Na4Cr3FeO8 (space group C2); PBE+U; formation energy per atom: -2.1 eV/atom
HfTaN2 (space group P-6m2); DFT-LDA (remark: doubtful: it includes the strain energy of another functional's geometry); formation energy per atom: -1.8 eV/atom
ZrWSi (space group P-62m, No. 189); MACE-MPA-0 (machine-learned potential); formation energy per atom: -0.6 eV/atom
In2TeSe (space group R3m); r2SCAN+rVV10 (remark: doubtful: it includes the strain energy of another functional's geometry); formation energy per atom: -0.5 eV/atom
Ba2FeTaO6 (space group P4/mmm); revTPSS (remark: not the ground state; doubtful: it includes the strain energy of another functional's geometry); formation energy per atom: -2.6 eV/atom
Ti3Nb3C4Si2 (space group P3m1, No. 156); DFT (PBEsol); formation energy per atom: -0.8 eV/atom
Pd5Co3Ni2 (space group Cmmm, No. 65); MACE-MPA-0 (machine-learned potential); formation energy per atom: 0.1 eV/atom
KYF4 (space group R-3m, No. 166); DFT-LDA; formation energy per atom: -4.0 eV/atom
α-Ce3Al; DFT (r2SCAN) (remark: doubtful: it includes the strain energy of another functional's geometry); formation energy per atom: -0.2 eV/atom [expt.: formation enthalpy = -108 kJ/mol (powder, 300 K, direct isoperibol calorimetry)]
WGeSi (space group C2/m, No. 12); DFT (r2SCAN); formation energy per atom: -0.1 eV/atom
WTaS2Se2 (space group P-6m2, No. 187); DFT-LDA; formation energy per atom: -0.9 eV/atom
tetrataenite (FeNi); AM05; formation energy per atom: -0.1 eV/atom
FePtNi6 (space group P4/mmm, No. 123); DFT (PBE) (remark: doubtful: it includes the strain energy of another functional's geometry); formation energy per atom: -0.1 eV/atom
Pd2InGe (space group Pmn2_1, No. 31); DFT-LDA (remark: doubtful: it includes the strain energy of another functional's geometry); formation energy per atom: -0.5 eV/atom
TaAl (space group Cmmm, No. 65); r2SCAN+rVV10 (remark: doubtful: it includes the strain energy of another functional's geometry); formation energy per atom: -0.2 eV/atom [expt.: TaAl (phase not stated): formation enthalpy = -19.2 kcal/mol, or -0.416 eV/atom (298 K)]
Au5HCl4 (space group I4/mmm); PET-OMat-S (machine-learned potential) (remark: doubtful: it includes the strain energy of another functional's geometry); formation energy per atom: -0.1 eV/atom